| Crystal | Symmetry | System | Method | Theoretical smallest direct gap [eV] | measured |
|---|---|---|---|---|---|
| InGa₂Sc₃N₆ | Amm2 | ε_biax = +2% in the (001) plane, all other strains zero | HLE16 | 0.564 | - |
| C11H17NO3 | P1 | +1.5% uniaxial strain along [001] | DD-r2SCANH | 7.801 | - |
| Ag₂Se | Cmcm | - | B1WC | 1.512 | Ag2Se (P212121): band gap = 0.08 eV (293 K) |
| In₆S₇ | P2₁/m | -1.6% [010] uniaxial strain | DFT-HSE06 | 0.838 | unstrained In6S7 (P21/m): band gap = 0.64 eV (single crystal, electrical conductivity and Hall coefficient against temperature) |